{"formula": "monoclinic SrFeAlO4", "sg": "C2", "xc": "PBE+U", "unit-cell parameter a [Å]": 9.226, "length of lattice vector b [Å]": 5.204, "cell parameter along the c axis [Å]": 8.706, "angle between the a and c axes of the conventional cell [degrees]": 94.30}
{"formula": "trigonal ordered MgCl1.5Br0.5", "sg": "P3m1", "xc": "PBE+D3(BJ)", "unit-cell parameter a [Å]": 3.668, "cell parameter along the c axis [Å]": 11.88, "volumetric mass density [g/cm3]": 2.818, "average distance from each atom to its closest neighbor [Å]": 2.534}
{"formula": "rhombohedral GeSi11", "sg": "R3", "xc": "LDA", "unit-cell parameter a [Å]": 6.603, "cell parameter along the c axis [Å]": 18.92, "volumetric mass density [g/cm3]": 2.660, "average distance from each atom to its closest neighbor [Å]": 2.336}
{"formula": "orthorhombic PbVBO4", "sg": "Cmce", "xc": "PBE+U", "unit-cell parameter a [Å]": 11.20, "length of lattice vector b [Å]": 9.586, "cell parameter along the c axis [Å]": 6.392}
{"formula": "monoclinic SnSSe", "sg": "C2/m", "case": "-0.5% axial strain in the [010] direction", "xc": "PBE+D3(BJ)", "unit-cell parameter a [Å]": 13.51, "length of lattice vector b [Å]": 3.739, "cell parameter along the c axis [Å]": 6.497, "volumetric mass density [g/cm3]": 5.262, "average distance from each atom to its closest neighbor [Å]": 2.635, "shortest bond length from S to its first coordination sphere [Å]": 2.599}
{"formula": "monoclinic ordered Cd0.5Hg0.5S0.25Te0.75", "sg": "Pm", "xc": "PBEsol", "unit-cell parameter a [Å]": 6.319, "length of lattice vector b [Å]": 4.495, "cell parameter along the c axis [Å]": 9.017, "volumetric mass density [g/cm3]": 6.748, "average distance from each atom to its closest neighbor [Å]": 2.679, "angle between the a and c axes of the conventional cell [degrees]": 90.02}
{"formula": "tetragonal ordered ZnGe1.5Sn1.5O4", "sg": "P4mm", "xc": "rev-vdW-DF2", "unit-cell parameter a [Å]": 3.806, "cell parameter along the c axis [Å]": 17.88, "volumetric mass density [g/cm3]": 5.339, "average distance from each atom to its closest neighbor [Å]": 2.097}
{"formula": "CdI2-type hafnium disulfide", "case": "+1% axial strain in the [1-100] direction", "lab value": "unstrained HfS2 (1T, P-3m1): a = 3.63, c = 5.854 Å; unstrained HfS2 (P-3m1): density = 6.03 g/cm³", "xc": "PBE+D3(BJ)", "unit-cell parameter a [Å]": 3.632, "cell parameter along the c axis [Å]": 5.758, "volumetric mass density [g/cm3]": 6.162, "average distance from each atom to its closest neighbor [Å]": 2.541, "shortest bond length from Hf to its first coordination sphere [Å]": 2.541, "longest Hf bond length in the first coordination shell [Å]": 2.549}
{"formula": "orthorhombic LaYPt4Si4", "sg": "Cmmm", "case": "+0.5% axial strain in the [100] direction", "xc": "r²SCAN", "unit-cell parameter a [Å]": 6.084, "length of lattice vector b [Å]": 9.932, "cell parameter along the c axis [Å]": 6.024, "volumetric mass density [g/cm3]": 10.22, "average distance from each atom to its closest neighbor [Å]": 2.584, "shortest bond length from Pt to its first coordination sphere [Å]": 2.405}
{"formula": "monoclinic LiCuV2O6", "sg": "C2/c", "xc": "PBE+U", "unit-cell parameter a [Å]": 11.16, "length of lattice vector b [Å]": 11.97, "cell parameter along the c axis [Å]": 5.732, "angle between the a and c axes of the conventional cell [degrees]": 120.6}
{"formula": "Bi3VTaO9", "sg": "P21", "xc": "PBE+U", "unit-cell parameter a [Å]": 5.504, "length of lattice vector b [Å]": 5.551, "cell parameter along the c axis [Å]": 12.84, "angle between the a and c axes of the conventional cell [degrees]": 102.0}
{"formula": "orthorhombic PtNiGeSi", "sg": "Pmc2_1", "xc": "PBEsol", "unit-cell parameter a [Å]": 3.516, "length of lattice vector b [Å]": 5.894, "cell parameter along the c axis [Å]": 5.414, "volumetric mass density [g/cm3]": 10.49, "average distance from each atom to its closest neighbor [Å]": 2.342, "shortest bond length from Pt to its first coordination sphere [Å]": 2.357}
{"formula": "HfMoCN", "sg": "P3m1", "case": "-2% biaxial strain in the (0001) plane", "xc": "PBEsol", "unit-cell parameter a [Å]": 2.913, "cell parameter along the c axis [Å]": 5.778, "volumetric mass density [g/cm3]": 11.75, "average distance from each atom to its closest neighbor [Å]": 2.177, "shortest bond length from Mo to its first coordination sphere [Å]": 2.135, "longest Mo bond length in the first coordination shell [Å]": 2.157}
{"formula": "SrCaCo2O4", "sg": "I4/mmm", "xc": "PBE", "unit-cell parameter a [Å]": 5.424, "cell parameter along the c axis [Å]": 6.840, "volumetric mass density [g/cm3]": 5.108, "average distance from each atom to its closest neighbor [Å]": 2.081, "shortest bond length from Ca to its first coordination sphere [Å]": 2.569, "longest Ca bond length in the first coordination shell [Å]": 2.569}
{"formula": "InGa2Al2P5", "sg": "Imm2", "case": "-2.4% biaxial strain in the (010) plane", "xc": "LDA", "unit-cell parameter a [Å]": 3.793, "length of lattice vector b [Å]": 3.957, "cell parameter along the c axis [Å]": 26.87, "volumetric mass density [g/cm3]": 3.813, "average distance from each atom to its closest neighbor [Å]": 2.336, "shortest bond length from Al to its first coordination sphere [Å]": 2.324}
{"formula": "cubic manganese gallium nitride", "sg": "Pm-3m", "lab value": "a = 3.903 Å (perovskite type, powder, 293 K)", "xc": "PBE", "unit-cell parameter a [Å]": 3.769, "volumetric mass density [g/cm3]": 7.709, "average distance from each atom to its closest neighbor [Å]": 2.041}
{"formula": "tetragonal zirconium silicon telluride", "sg": "P4/nmm", "lab value": "a = 3.69, c = 9.496 Å (tetragonal, single crystal), density = 6.309 g/cm³ (tetragonal, X-ray density from lattice parameters)", "xc": "PBE+D3(BJ)", "unit-cell parameter a [Å]": 3.690, "cell parameter along the c axis [Å]": 9.134, "volumetric mass density [g/cm3]": 6.593, "average distance from each atom to its closest neighbor [Å]": 2.768}
{"formula": "HfGe3O8", "sg": "P-4m2", "case": "at 12 GPa", "xc": "PBE", "unit-cell parameter a [Å]": 3.735, "cell parameter along the c axis [Å]": 9.488, "volumetric mass density [g/cm3]": 6.579, "average distance from each atom to its closest neighbor [Å]": 1.886, "average distance from the Ge site to its 6 nearest neighbors [Å]": 1.892}
{"formula": "orthorhombic LiTi3O4", "sg": "Cmmm", "case": "20 GPa", "xc": "PBE", "unit-cell parameter a [Å]": 5.875, "length of lattice vector b [Å]": 8.072, "cell parameter along the c axis [Å]": 2.866, "volumetric mass density [g/cm3]": 5.242, "average distance from each atom to its closest neighbor [Å]": 1.985}
{"formula": "SrHfS3", "sg": "P3m1", "xc": "PBEsol", "unit-cell parameter a [Å]": 4.375, "cell parameter along the c axis [Å]": 6.864, "volumetric mass density [g/cm3]": 5.288, "average distance from each atom to its closest neighbor [Å]": 2.618}
{"formula": "orthorhombic tin monoxide", "sg": "Cmc2_1", "case": "6 GPa", "lab value": "SnO (Cmc21): a = 5, b = 5.72, c = 11.12 Å (diffraction, on the paper's own axes); SnO (tetragonal, PbO (red) type, P4/nmm) at ambient pressure: density = 6.25 g/cm³", "xc": "PBE+D3(BJ)", "unit-cell parameter a [Å]": 4.566, "length of lattice vector b [Å]": 4.867, "cell parameter along the c axis [Å]": 11.12, "volumetric mass density [g/cm3]": 7.239, "average distance from each atom to its closest neighbor [Å]": 2.153, "shortest bond length from O to its first coordination sphere [Å]": 2.152}
{"formula": "hexagonal ordered Ni2Si0.5Ge0.5", "sg": "P-6m2", "xc": "PBEsol", "unit-cell parameter a [Å]": 3.926, "cell parameter along the c axis [Å]": 4.973, "volumetric mass density [g/cm3]": 8.393, "average distance from each atom to its closest neighbor [Å]": 2.326}
{"formula": "orthorhombic ordered In0.5Sc0.5N", "sg": "Pna2_1", "case": "-2.4% axial strain in the [100] direction", "xc": "PBEsol", "unit-cell parameter a [Å]": 5.968, "length of lattice vector b [Å]": 7.121, "cell parameter along the c axis [Å]": 5.528, "volumetric mass density [g/cm3]": 5.309, "average distance from each atom to its closest neighbor [Å]": 2.100, "shortest bond length from In to its first coordination sphere [Å]": 2.155}
{"formula": "rhombohedral Tl2GeCl3I3", "sg": "R3m", "case": "+3% isotropic strain within the (0001) plane", "xc": "rev-vdW-DF2", "unit-cell parameter a [Å]": 7.831, "cell parameter along the c axis [Å]": 17.24, "volumetric mass density [g/cm3]": 5.269, "average distance from each atom to its closest neighbor [Å]": 2.735, "shortest bond length from Ge to its first coordination sphere [Å]": 2.334, "longest Ge bond length in the first coordination shell [Å]": 2.334}